First-principles data

crystal	space group	system	method	remark	result	lab value
Sn2RuTe2	P21	-	r2SCAN+rVV10	-	shear modulus 41 GPa; Young's modulus 103 GPa	-
TaW17TcS35	Cm	-	r2SCAN+rVV10	-	volume 18.0 Å³/atom	-
CdIn4Sb4S	R3m	neutral S-site vacancy, S-rich limit	r2SCAN+rVV10	-	formation energy 2.32 eV	-
MnPt4	I4/m	-	r2SCAN	-	shear modulus 74 GPa; Young's modulus 199 GPa	-
Ca3Sn2O7	Cmc21	-	r2SCAN+rVV10	-	shear modulus 71 GPa; Young's modulus 185 GPa	-
SrLa2O4	Pnma	-	HSE06	-	calculated least direct gap 4.75 eV	-
FeAlN2	Pna21	-	HSE06	-	calculated least direct gap 3.41 eV	-
TiSnO2F4	P-1	-	r2SCAN+rVV10	-	volume 12.0 Å³/atom	-
Cs2La2GeS2	R-3m	-	optB86b-vdW	-	formation energy -1.32 eV/atom	-
MnSn3O8	P21/c	-	r2SCAN+rVV10	-	formation energy -1.95 eV/atom	-
Ag2MnTeO6	Imma	-	r2SCAN+U+rVV10	-	density 6.61 g/cm³; energy above competing phases 55 meV/atom	-
RaBaAs	R3m	-	r2SCAN+rVV10	-	density 4.44 g/cm³; energy above competing phases 84 meV/atom; cohesive energy 3.32 eV/atom; states at Fermi level 0.50 per eV per atom	-
LiNbO3-type PbZnO3	R3c	-	HSE06	-	calculated least direct gap 1.32 eV; density 8.76 g/cm³; energy above competing phases 34 meV/atom	-
ordered Na1.5Li0.5SO4	P-1	-	HSE06	-	calculated band gap 7.47 eV	-
Hf2NbMo2C4H	C2/m	-	PBEsol	-	bulk modulus 262 GPa	-
ZnGa2GeN4	I-4	-	HSE06	-	calculated band gap 2.87 eV	ZnGa2GeN4 (alloy, P63mc): band gap = 3.02 eV
HfNi7	Fm-3m	(111) surface	r2SCAN	-	surface energy 1.98 J/m2	-
InNb8P4Se8	P-6m2	-	r2SCAN+rVV10	-	calculated band gap 0.00 eV	-
La3Ge5	P-62c	-	r2SCAN	-	bulk modulus 72 GPa	-
Ta4Al2C3	P-3m1	-	r2SCAN	-	net magnetic moment 0.00 μB/atom	-
Ba5Bi2Te2	Cmcm	neutral Te-site vacancy	r2SCAN+rVV10	-	change of the net moment by a vacancy 0.60 μB	-
Ba3Ta6Si4O26	P-62m	-	r2SCAN	-	formation energy -3.23 eV/atom	-
GdCu8Mg3SbSi4Te3Se12	Pm	-	HSE06	-	calculated band gap 1.03 eV	-
Na5IO6	C2/m	-	r2SCAN	-	net magnetic moment 0.00 μB/atom	-
Cu3Te4	P-42m	-	r2SCAN+rVV10	-	density 6.71 g/cm³; energy above competing phases 78 meV/atom; cohesive energy 3.18 eV/atom; states at Fermi level 0.38 per eV per atom	-
Na3Ga3SiSe8	P-1	-	HSE06	-	calculated least direct gap 2.72 eV	-
CoNi4Cu11(0001) slab	R3m	-	RPBE	on the second side of (0001), next to Cu	barrier to splitting gaseous H2 in RPBE 0.62 eV; transition-state energy for splitting H2 in RPBE 0.62 eV; energy of H2's fragments side by side in RPBE 0.08 eV	-
NiPt6Zn2	C2/m	-	r2SCAN	-	density 17.36 g/cm³; energy above competing phases 21 meV/atom; cohesive energy 4.95 eV/atom; states at Fermi level 0.53 per eV per atom	-
HfMo6S14Br6Cl6	R-3m	-	r2SCAN+D4	-	formation energy -0.97 eV/atom	-
GaAsO4	C2221	neutral O-site vacancy	r2SCAN	-	change of the net moment by a vacancy 0.00 μB	-
Cu(N2)(AsF6)	Pna21	-	r2SCAN+rVV10	-	volume 13.7 Å³/atom	-
Ti6TaPd9	Fmmm	-	r2SCAN	-	formation energy -0.56 eV/atom	-